First-principles data

We ran r²SCAN on Fe2Al3 (I4/mmm) and found that its volume is 12.1 Å³ per atom. When tetragonal Rh8Nb (I4/mmm, No. 139) is calculated with r2SCAN+rVV10, the volume is 14.0 Å³ per atom. When monoclinic Sn2Ag4SrBaS4Se4 (P2, No. 3) is calculated with PBEsol, the volume is 25.0 Å³ per atom. When monoclinic Ti2N2Se (C2/m, No. 12) is calculated with PBEsol, the volume is 12.6 Å³ per atom. We ran r²SCAN on rhombohedral ordered In0.75Ga0.25Te (R-3m, No. 166) and found that its volume is 29.1 Å³ per atom. We ran SevenNet-l3i5 (machine-learned potential) on Zr4NiP (P4/mcc) and found that its volume is 18.7 Å³ per atom. We ran PBEsol on orthorhombic AlIn2AsSb2 (F222, No. 22) and found that its volume is 24.0 Å³ per atom. When monoclinic ordered CdS0.4Se0.6 (Cm, No. 8) is calculated with r²SCAN, the volume is 27.5 Å³ per atom. When cubic C (carbon) (Fd-3m, No. 227) is calculated with PBEsol, the volume is 5.6 Å³ per atom. Measurements on it find a volume of 5.67 Å³/atom (313 K, diffraction). When orthorhombic WSO2 (Cmmm, No. 65) is calculated with PBEsol, the volume is 18.3 Å³ per atom. We ran PET-MAD-S 1.6 (machine-learned potential) on orthorhombic Pd4PtNb (Cmmm, No. 65) and found that its volume is 15.4 Å³ per atom. When NaCl-type uranium nitride is calculated with HISS (remark: doubtful), the volume is 16.3 Å³ per atom. Experimentally, it has a volume of 14.56 Å³/atom (diffraction). We ran r²SCAN on WRh (P4/mmm) and found that its volume is 14.7 Å³ per atom. When Zr2CuAg3Si4 (C222) is calculated with r²SCAN, the volume is 16.3 Å³ per atom. We ran r²SCAN on orthorhombic Ni6PdPt (Pmm2, No. 25) and found that its volume is 11.8 Å³ per atom. We ran mBEEF on tetragonal HgZr (P4/mmm, No. 123) and found that its volume is 20.9 Å³ per atom. In experiments on it, the volume is 20.65 Å³/atom (diffraction). When triclinic Al2Ga4PSb4As (P1, No. 1) is calculated with HSE06, the volume is 26.3 Å³ per atom. When Pd2Ni2GeTi (P4mm) is calculated with PBEsol, the volume is 13.6 Å³ per atom. We ran PBEsol on cubic TlAl3Au4Ti4 (P-43m, No. 215) and found that its volume is 19.0 Å³ per atom. When orthorhombic TiP4 (Cmmm, No. 65) is calculated with PBEsol, the volume is 15.7 Å³ per atom. When cubic SnZnRh (F-43m, No. 216) is calculated with PBEsol, the volume is 18.4 Å³ per atom. We ran BLYP on RbKMn2Cl6 (Cmmm) and found that its volume is 26.7 Å³ per atom. When triclinic Sn2Hg3Rb2S8 (P-1, No. 2) is calculated with PBEsol, the volume is 28.0 Å³ per atom. When tetragonal FeRu3Sc4 (I4/mmm, No. 139) is calculated with PBEsol, the volume is 15.7 Å³ per atom. We ran r2SCAN+D3(BJ) on Hf3TiS6Se2 (Cm) and found that its volume is 22.2 Å³ per atom. We ran r²SCAN on orthorhombic Bi2SSe2 (Pnma, No. 62) and found that its volume is 28.1 Å³ per atom. When tetragonal Ga2Nb2Hf (P4/mbm, No. 127) is calculated with PBEsol, the volume is 17.0 Å³ per atom. When TiSnPtS6 (R3) is calculated with SevenNet-0+D3(BJ) (machine-learned potential) (remark: doubtful: it relaxed to a cell whose proportions differ from the given one's by over 8%), the volume is 19.0 Å³ per atom. When monoclinic GaScY2N4 (C2/m, No. 12) is calculated with r2SCAN+D3(BJ), the volume is 12.4 Å³ per atom. We ran PBEsol on trigonal Zr3N (P-31c, No. 163) and found that its volume is 17.8 Å³ per atom. We ran PBEsol on orthorhombic CuCo5Ti6 (Immm, No. 71) and found that its volume is 12.9 Å³ per atom. When tetragonal HfGeO4 (hafnium germanate) (I41/amd, No. 141) is calculated with PBEsol, the volume is 11.5 Å³ per atom. Experimentally, HfGeO4 (I41/a) has a volume of 10.34 Å³/atom (diffraction).